compound	symmetry	system	theory	remark	result	experimental value
MgCdHf2O6	R3	+1.12% shear strain between [0001] and [11-20]	PBEsol	-	strain energy 0.238 meV/atom; shear stress τ 0.564 GPa	-
CuInW2O8	P2	-	HSE06	-	computed min. direct gap 1.573 eV	-
Cd2Zn6S7Se	P3m1	+0.8% isotropic strain within the (0001) plane	PBEsol	-	a 3.910 angstrom; unit-cell parameter c 25.49 angstrom; crystal density 4.529 g/cm3; nearest-neighbor distance averaged over all atoms 2.355 angstrom; shortest bond length from S to its first coordination sphere 2.312 angstrom; longest center-to-vertex distance in the S coordination polyhedron 2.498 angstrom	-
Mg3Pd3As4	P-43m	-	AM05	-	computed energy band gap 0.00 eV	-
Li3Bi	P63/mmc	-2.4% uniaxial strain along [0001]	PET-OMat-S (machine-learned potential)	-	strain energy 2.691 meV/atom; stress along the uniaxial loading direction (positive for tension) -1.764 GPa	-
TiSiC2	P6_3mc	-	PBE0	-	computed energy band gap 2.57 eV	-
Ga2PAs	P3m1	in the In2PAs lattice	PET-OMAD-S+D3(BJ) (machine-learned potential)	-	elastic stiffness coefficient c44 28.63 GPa; Poisson's ratio (Voigt–Reuss–Hill average) 0.023; longitudinal wave velocity of the polycrystalline aggregate 4.067 km s⁻¹; shear sound speed (polycrystalline) 2.842 km s⁻¹; θD from elastic constants 310.2 K	-
h-BN	P63/mmc	+3% uniaxial strain along [11-20]	LDA	-	mean atomic volume 8.7 A^3/atom	unstrained BN (P63/mmc): volume = 9.04 Å³/atom (diffraction)
Mg4ZrTiO8	C2/m	-	rigid-ion Morse (force field)	-	mean atomic volume 11.5 A^3/atom	-
hcp Ni	P6_3/mmc	-	PBEsol	-	mean atomic volume 10.4 A^3/atom	Ni (Fm-3m): volume = 10.94 Å³/atom (293 K, diffraction)
InAlN2	P3m1	+0.5% isotropic strain within the (0001) plane	PBEsol	-	strain perpendicular to the (0001) plane -0.293 %	-
HgGeO3	R32	-1% isotropic strain within the (0001) plane	PET-MAD-S 1.6 (machine-learned potential)	-	strain energy 3.077 meV/atom; average in-plane stress (σxx + σyy)/2 (tensile > 0) -4.255 GPa	-
fluorite TiO2	Fm-3m	-	PW91	-	average electron effective mass 0.77 mₑ	TiO2 (anatase, I41/amd): electron mass = 1 m_e (single crystal)
Ga2AsSb	Ima2	-	LDA	doubtful: it includes the strain energy of another functional's geometry	energy relative to the ordered R3m structure -2.134 meV/atom	-
CuGe3Te4	Cmmm	at 4 GPa	PBE	-	mean atomic volume 23.6 A^3/atom	-
insoluble anhydrite (CaSO4)	-	uniaxial strain ∥ [100]: +1.6%	r²SCAN	-	a 7.110 angstrom; lattice constant b 6.186 angstrom; unit-cell parameter c 7.006 angstrom; crystal density 2.934 g/cm3; nearest-neighbor distance averaged over all atoms 1.621 angstrom; shortest bond length from S to its first coordination sphere 1.475 angstrom	CaSO4 (Cmcm): a = 6.998, b = 6.245, c = 7.006 Å (diffraction, on the paper's own axes); unstrained CaSO4 (anhydrite, Cmcm): density = 2.98 g/cm³ (from specific gravity)
Pb2ZnSeTe2	I4mm	-	LDA	doubtful	N(E) within ~0.2 eV of EF 0.103 states/eV per atom	-
InGaAl4N6	Cm	-1.6% isotropic strain within the (100) plane	PET-OMAD-S+D3(BJ) (machine-learned potential)	-	strain energy 5.875 meV/atom; average in-plane stress (σxx + σyy)/2 (tensile > 0) -5.381 GPa	-
In3GaSe3S	-	two-dimensional (2D) nanosheet, ε_biax = +1.5% in plane	PBEsol	-	average electron effective mass 0.18 mₑ	-
GaAlO3	R3c	-	PBEsol	-	reciprocal of the direction-averaged inverse hole effective mass 1.481 mₑ	-
NbMoN2	P3m1	-	AM05	-	N(E) within ~0.2 eV of EF 0.332 states/eV per atom	-
GaAlBi2	P-4m2	-	SevenNet-0 (machine-learned potential)	-	mean atomic volume 33.6 A^3/atom	-
HfTiGe2	R-3m	-	PBEsol	-	N(E) within ~0.2 eV of EF 0.289 states/eV per atom; mean Fermi velocity ⟨vF⟩ 3.908 10⁵ m/s	-
Mg2CuZnS4	P4mm	-	PET-OMAD-S (machine-learned potential)	without LO-TO splitting	top zone-centre optical mode 316 cm-1	-